PBEsol predicts that Ag2CdGeSe3Te [Cm] has a volume of 27.0 A^3/atom.
HSE06 predicts that Be4Te3Se [Amm2] (+1% biaxial strain in the (010) plane) has a volume of 22.3 A^3/atom.
r2SCAN gives orthorhombic Zn3CdMgSe5 [Imm2, No. 44] a volume of 24.6 A^3/atom.
r2SCAN predicts that orthorhombic MoYO3 [Pnma, No. 62] (remark: not the ground state) has a volume of 12.3 A^3/atom.
HSE12 predicts that Ga3In2Bi5 [I-4m2] has a volume of 34.2 A^3/atom.
PBEsol predicts that orthorhombic AlGa3AsSb3 [Pmm2, No. 25] (biaxial ε∥ = +2.4%, (100) plane) has a volume of 28.0 A^3/atom.
r2SCAN gives MgTi2B6 [P6/mmm] a volume of 8.8 A^3/atom.
MACE-MPA-0 (machine-learned potential) gives cubic Sr3BaTe4 [Pm-3m, No. 221] a volume of 39.6 A^3/atom.
CHGNet 0.3.0 (machine-learned potential) predicts that SrAg5 [P6/mmm] (+3% biaxial strain in the (11-20) plane) has a volume of 23.1 A^3/atom. As measured, unstrained SrAg5 (P6/mmm) has a volume of 21.29 Å³/atom (diffraction).
r2SCAN gives monoclinic Pt2PdZrSc2 [C2/c, No. 15] a volume of 18.7 A^3/atom.
r²SCAN+SOC gives cubic Al3W [Pm-3m, No. 221] a volume of 14.9 A^3/atom.
HSE06 gives PbSiGe4 [Cc] a volume of 24.8 A^3/atom.
PBEsol gives rhombohedral KCsBr2 [R-3m, No. 166] (external pressure of 3 GPa) a volume of 34.8 A^3/atom.
PBEsol predicts that ScAuOSe [Cmme] has a volume of 16.7 A^3/atom.
LDA gives rhombohedral InGeTe3 [R-3, No. 148] a volume of 30.3 A^3/atom.
vdW-DF3-opt2 gives Hf2Ti3Ir [R-3m] a volume of 17.6 A^3/atom.
r2SCAN predicts that cubic AgY2Si [Fm-3m, No. 225] has a volume of 22.6 A^3/atom.
r²SCAN+rVV10 predicts that hexagonal Zr2N2Te [P6_3/mmc, No. 194] (biaxial ε∥ = -2%, (0001) plane) has a volume of 16.2 A^3/atom.
LDA predicts that orthorhombic GaAgRbF5 [Pmmm, No. 47] has a volume of 15.5 A^3/atom.
PBEsol predicts that Ba2Sc2O5 [P4/mmm] has a volume of 15.3 A^3/atom.
r²SCAN+SOC gives tetragonal Mo5ZrGe2 [P-4m2, No. 115] a volume of 15.7 A^3/atom.
OFR2 predicts that tetragonal Zn2Cu2Ca [I4/mmm, No. 139] has a volume of 16.9 A^3/atom.
rSCAN gives orthorhombic MgCaSeS [Amm2, No. 38] a volume of 23.8 A^3/atom.
PET-OMat-S (machine-learned potential) gives CsK3AuCl3 [Pm-3m] a volume of 38.0 A^3/atom.